Computed values

* cubic Tc (technetium) (#225), (001) face, 3.9-Å-thick slab: PBE work function 4.2 eV; vs experiment: Tc (P63/mmc): work function 4.88 eV (polycrystal)
* trigonal LaYO3 (lanthanum yttrium oxide) (#156), (11-20) face, 5.7-Å-thick slab: PBE0@PBE VBM depth below vacuum 5.4 eV
* c-boron phosphide: AM05 V/N 12 Å³ per atom; vs experiment: volume 11.77 Å³/atom (diffraction)
* (100) monoclinic Mg2Zn3O5 surface (#12), 13.6-Å-thick slab: PBE VBM depth below vacuum 5.2 eV
* cubic Cs4Sn3PbF12 (#229): HSE06@PBE computed band gap 2.5 eV
* cristobalite-type boron phosphate (#82): PBE0 computed largest gap near EF 10.32 eV, computed E_gap (HOMO-LUMO) 10.32 eV
* monoclinic TiSn3S7Se (#8), atomically thin sheet, thickness 1 layer: PBEsol VBM depth below vacuum 6.5 eV
* HfS3 (P21/m), sheet, 2 layers: HSE06@PBE computed smallest valence-to-conduction band gap at the same k-point 2.067 eV; vs experiment: HfS3 (monoclinic ZrSe3-type, P21/m): smallest direct gap 2.3 eV (nanostructure, UV-vis-NIR absorption)